DFT results

compound & space group & case & functional & remark & result & expt. \\
\hline
MoRh3Al2 & P4/mmm & +0.75% uniaxial strain along [001] & PBEsol & - & V/N 13.5 Å³ per atom & - \\
orthorhombic PbGe2Si5 & Pmm2, orthorhombic & at p = 4 GPa & HSE06 & - & calculated E_g 0.33 eV & - \\
rhombohedral Mg3Hg2STe4 & R3m, rhombohedral & - & PET-OMat-S (machine-learned potential) & - & bulk modulus 36 GPa & - \\
PoSe2 & R-3m & - & r2SCAN+rVV10 & - & minimum optical phonon frequency ω_min at the Γ point (imaginary modes negative) 16.44 cm⁻¹ & - \\
hexagonal Ti2PtCuAl2 & P-6m2, hexagonal & ε = -2.4% along [1-100], all other strain components zero & HSE06 & - & calculated E_g 0.00 eV & - \\
monoclinic CaInI3 & P2_1/m, monoclinic & - & rVV10 & - & directional harmonic mean hole mass ⟨1/m_h*⟩⁻¹ 0.617 m0; arithmetic mean of the Voigt and Reuss shear moduli 6.27 GPa; Hill-averaged Young's modulus 16.73 GPa; relative energy vs. the R3m polymorph -78.34 meV atom⁻¹; Poisson's ratio (Voigt–Reuss–Hill average) 0.334 & - \\
tetragonal Li5PO & P4/mmm, tetragonal & - & MACE-MPA-0 (machine-learned potential) & without LO-TO splitting & ω_max(Γ) 543 cm⁻¹ & - \\
monoclinic BaSrHfS4 & P2_1/m, monoclinic & - & HSE06 & - & Hf-site bond length averaged over the 4 nearest neighbours 2.362 Å & - \\
monoclinic BaIn4Sb2 & C2/m, monoclinic & shear strain of +1.5% between the [001] and [010] directions & LDA & - & average DOS within approximately ±0.2 eV of the Fermi level 0.300 states/eV per atom & - \\
hexagonal WV2S4Se2 & P-6m2, hexagonal & - & rev-vdW-DF2 & - & formation energy from the elements -0.86 eV per atom & - \\
CaHfSiGeO7 & P1 & - & PBEsol & - & conduction-band effective mass 0.50 m0 & - \\
orthorhombic V2ZrTaW4Si4 & Amm2, orthorhombic & - & r2SCAN+SOC & - & average DOS within approximately ±0.4 eV of the Fermi level 0.709 states/eV per atom & - \\
triclinic Sn4SiCGe4 & P1, triclinic & at p = 2 GPa & PET-OMat-S+D3(BJ) (machine-learned potential) & - & V/N 23.2 Å³ per atom & - \\
monoclinic SiO2 & P2_1/c, monoclinic & biaxial ε_∥ = -2.25%, (100) plane & TASK & - & conduction-band effective mass 0.58 m0 & SiO2 (amorphous): electron mass = 0.5 m_e (film, tunnelling effective mass, thermally grown thin oxide, Fowler-Nordheim tunnelling) \\
tetragonal La5InSe4 & I4/m, tetragonal & ε = +2% along [110], all other strain components zero & r2SCAN & - & average DOS within approximately ±0.2 eV of the Fermi level 0.454 states/eV per atom; elastic strain energy 4.208 meV atom⁻¹; uniaxial normal stress (compression negative) 2.231 GPa & - \\
hexagonal Cu2Ge3 & P6_3/mmc, hexagonal & using the Au2Ge3 cell parameters & HSEsol & - & calculated E_g 0.00 eV & - \\
tetragonal UAsS & P4/nmm, tetragonal & - & PBEsol & - & elastic modulus C13 42.20 GPa; elastic modulus C33 206.1 GPa; elastic modulus C44 67.85 GPa; largest on-site spin moment 1.855 Bohr magnetons; Poisson's ratio (Voigt–Reuss–Hill average) 0.256; polycrystalline longitudinal sound velocity 4.438 km s⁻¹ & ordered moment = 1.24 μB (for U, by neutron scattering) \\
monoclinic C24H16S2 & P2_1/c, monoclinic & - & PET-MAD-S 1.6+D3(BJ) (machine-learned potential) & - & V/N 9.7 Å³ per atom & volume = 10.14 Å³/atom (293 K, diffraction) \\
tetragonal AuGa3As2Se2 & P-4m2, tetragonal & - & PBEsol & - & formation energy from the elements -0.28 eV per atom & - \\
orthorhombic HfNb6C2N5 & Imm2, orthorhombic & at p = 4 GPa & HSE06 & - & calculated E_g 0.00 eV & - \\
orthorhombic Ni2Ag3 & Immm, orthorhombic & using the Ni2Cu3 cell parameters & AM05+SOC & - & average DOS within approximately ±0.2 eV of the Fermi level 0.784 states/eV per atom & - \\
andalusite (Al2SiO5) & - & - & r2SCAN0 & - & calculated E_g 7.93 eV & band gap = 9.2 eV (andalusite, 300 K, normal-incidence specular reflectance) \\
Cs2CoSeSF & Cm & - & BEEF-vdW & doubtful & directional harmonic mean hole mass ⟨1/m_h*⟩⁻¹ 2.907 m0 & - \\
rhombohedral Sc4AuAg2Cd & R-3m, rhombohedral & - & LDA & - & calculated E_g 0.00 eV & - \\